At the r2SCAN level, lime (calcium oxide) (at 4 gigapascals) shows a computed minimum vertical band gap of 4.544 eV. In the lab, CaO (NaCl structure, Fm-3m) at ambient pressure shows a smallest direct gap of 6.88 eV (2 K, at X).
According to HSE06, zinc telluride (space group F4̄3m) (ε_biax = -1.2% in the (001) plane) has a computed minimum vertical band gap of 2.275 eV. Experimentally, unstrained ZnTe (cubic, F-43m) has a band gap of 2.25 eV (300 K).
According to PBEsol, MgZn₂O₃ (space group P3m1) (under uniaxial strain of +1.5% in the [0001] direction) has a computed minimum vertical band gap of 1.190 eV. Experimentally, MgZn2O3 (alloy, P63mc) has a band gap of 3.99 eV (film, optical transmission).
At the HSE06@PBE level, wurtzite zinc sulfide (space group P6₃mc) (under uniaxial strain of -1% in the [0001] direction) shows a computed minimum vertical band gap of 3.531 eV. Experiment gives unstrained ZnS (2H, P63mc) a band gap of 3.91 eV (2 K, gap at Gamma).
According to HSE06, matlockite-type BaFI (space group P4/nmm) has a computed minimum vertical band gap of 4.910 eV.
According to GW (G₀W₀@PBEsol), zinc-blende ZnSe has a computed minimum vertical band gap of 2.331 eV. Measurements on it find a band gap of 2.7 eV (zincblende, 298 K).
According to GW (G₀W₀@PBE), calcium carbide (space group I4/mmm) (at 15 gigapascals) has a computed minimum vertical band gap of 3.350 eV.
At the HSE06@PBE level, antifluorite potassium telluride (uniaxial strain ∥ [001]: +2%, transverse dimensions constant) shows a computed minimum vertical band gap of 2.836 eV.
At the HSE06 level, cubic sodium sulfide shows a computed minimum vertical band gap of 3.550 eV.
According to LDA+SOC, zinc-blende cadmium selenide (space group F4̄3m) (at 1 gigapascals) has a computed minimum vertical band gap of 0.329 eV. In the lab, CdSe (zincblende, F-43m) at ambient pressure shows a band gap of 1.67 eV.
According to HSE06@PBE, zinc oxide (space group F4̄3m) (uniaxial strain ∥ [110]: +2.4%, transverse dimensions constant) has a computed minimum vertical band gap of 2.378 eV. In the lab, unstrained ZnO (zinc blende, F-43m) shows a band gap of 3.27 eV.
At the HSE06@PBE level, ZnGeN2 (space group R-3m) (-2.4% biaxial strain in the (0001) plane) shows a computed minimum vertical band gap of 2.459 eV. Experiment gives unstrained ZnGeN2 (Pna21) a band gap of 3.4 eV (photoluminescence).
According to HSE06, wurtzite aluminum phosphide (space group P6₃mc) has a computed minimum vertical band gap of 3.249 eV. Measurements on AlP (cubic, F-43m) find a smallest direct gap of 3.6 eV (4.2 K, at Γ point).
According to PBE, GaAlN2 (space group R-3m) (-0.8% uniaxial strain along [0001]) has a computed minimum vertical band gap of 2.625 eV.
At the RPBE level, zinc-blende indium phosphide (ε_biax = +1.5% in the (001) plane, all other strains zero) shows a computed minimum vertical band gap of 0.210 eV. In experiments on unstrained InP (zincblende, F-43m), the band gap is 1.42 eV (0 K).
According to HSE03, ScGaAlN₃ (space group P3m1) has a computed minimum vertical band gap of 3.066 eV.
According to PBEsol, SnZrSe₄ (space group I4̄) (lattice parameters set to SnGeSe₄ values) has a computed minimum vertical band gap of 1.370 eV.
According to r2SCAN, NiSi₃P₄ (space group I4̄2m) (ε_biax = -3% in the (001) plane) has a computed minimum vertical band gap of 0.768 eV.
According to PBEsol, AlBP₂ (space group R3m) (ε_biax = -1% in the (112̄0) plane) has a computed minimum vertical band gap of 1.382 eV.
At the PBE level, ordered Mg₀.₅Hg₀.₅Se (space group P3m1) shows a computed minimum vertical band gap of 0.332 eV.
At the B3LYP level, B₂NP (space group P4̄m2) (uniaxial strain ∥ [001]: +4.5%, transverse dimensions constant) shows a computed minimum vertical band gap of 2.397 eV.
According to HSE06@PBE, BeHgS₂ (space group P4̄m2) has a computed minimum vertical band gap of 2.161 eV.
At the GW (G₀W₀@PBE) level, tetragonal lead titanate (ε_biax = -1.6% in the (001) plane) shows a computed minimum vertical band gap of 4.529 eV.
At the PBE+D3(BJ) level, ordered Mg₀.₅Zn₀.₅O (space group P4/mmm) (+1.5% [001]/[100] shear strain) shows a computed minimum vertical band gap of 2.773 eV. Experimentally, Mg0.5Zn0.5O (alloy, P63mc) has a band gap of 4.5 eV (film).
According to PBEsol, YGaN₂ (space group P4̄m2) has a computed minimum vertical band gap of 1.746 eV.
According to HSEsol, delafossite copper gallium oxide (under uniaxial strain of +1.2% in the [0001] direction) has a computed minimum vertical band gap of 3.647 eV. Experimentally, unstrained CuGaO2 (Pna21) has a band gap of 1.47 eV (powder, diffuse reflectance absorption edge).
According to AM05, InBN₂ (space group P4̄m2) (ε_biax = -1% in the (001) plane) has a computed minimum vertical band gap of 0.828 eV.
At the HSE06@PBE level, famatinite-type In₀.₂₅Ga₀.₇₅N shows a computed minimum vertical band gap of 2.106 eV. Experiment gives In0.25Ga0.75N (alloy, wurtzite, P63mc) a band gap of 2.71 eV (film, spectroscopic ellipsometry).
At the HSE06@PBE level, antifluorite K2Se (space group Fm-3m) shows a computed minimum vertical band gap of 3.197 eV.
At the PBEsol level, vacancy-ordered double perovskite Cs2SnCl6 (space group Fm-3m) shows a computed minimum vertical band gap of 2.610 eV. As measured, it has an optical gap of 4.89 eV (powder, diffuse reflectance).
At the PBEsol level, ZrSiC₂ (space group P3m1) (uniaxial strain ∥ [112̄0]: +2.4%, transverse dimensions constant) shows a computed minimum vertical band gap of 0.980 eV.
According to HSE06, TiSiC₂ (space group P3m1) has a computed minimum vertical band gap of 1.731 eV.